First-principles data

According to HSE06@PBE, the (110) surface of LiAgF2 [I-42d] (7.3 Å film) has a theoretical band gap of 3.8 eV.
According to PBE0@PBE, a (112̄0)-oriented alpha-lithium aluminium oxide surface [R3̄m] (7.0 Å film) has a theoretical band gap of 5.7 eV.
According to HSEsol, the (100) surface of rutile TiO2 [P42/mnm] (11.5 Å film) has a theoretical band gap of 3.6 eV. In the lab, bulk TiO2 (rutile, P42/mnm) shows a band gap of 3.02 eV (direct).
At the DFT (PBE) level, a (100)-oriented Sr₄CuCoN₄ surface [C2/m] (18.6 Å film) (remark: doubtful: the gap is so narrow that the bands may be crossed or inverted) shows a theoretical band gap of 0.1 eV.
According to MS2, ordered Sn₀.₅Ge₀.₅ [Fmmm] has a theoretical band gap of 0.0 eV.
At the DFT (PBEsol) level, the (001) surface of SnS2 [Fd-3m] (10.3 Å film) shows a theoretical band gap of 0.9 eV. Experiment gives SnS2 (P-3m1) a band gap of 2.22 eV (single crystal, n-type, grown by chlorine vapor transport).
According to HSEsol, Hg2ZnS2Se [P3m1] has a theoretical band gap of 0.3 eV.
At the DFT (PBE) level, Cu2Sb-type MnAlGe [P4/nmm] shows a theoretical band gap of 0.0 eV. In experiments on it, the band gap is 0 eV (metallic, no gap).
According to HSE06@PBE, a freestanding sheet of Mo₃Se₅Te [Cm] (1 layer) has a theoretical band gap of 1.9 eV.
According to HSEsol, neodymium copper oxide (Nd₂CuO₄) [I4/mmm] has a theoretical band gap of 0.0 eV.
According to DFT (PBE), ordered Hg₀.₈Zn₀.₂Te [I4̄m2] has a theoretical band gap of 0.0 eV.
At the HSE06@PBE level, CaMg₂Sb₂ [P3̄m1] shows a theoretical band gap of 1.4 eV.
At the r²SCAN+rVV10 level, Ga3AlN3P [Cm] shows a theoretical band gap of 0.4 eV.
According to vdW-DF, the (110) surface of MnNi4 [I4/mmm] (5.1 Å film) (remark: doubtful) has a theoretical band gap of 0.0 eV.
According to DFT-LDA, the (001) surface of Ru [Fm-3m] (9.4 Å film) has a theoretical band gap of 0.0 eV. In experiments on bulk Ru (hexagonal, P63/mmc), the band gap is 0 eV (a metal, no gap).
According to HSE06@PBE, Li2TaNbO6 [Amm2] has a theoretical band gap of 5.4 eV.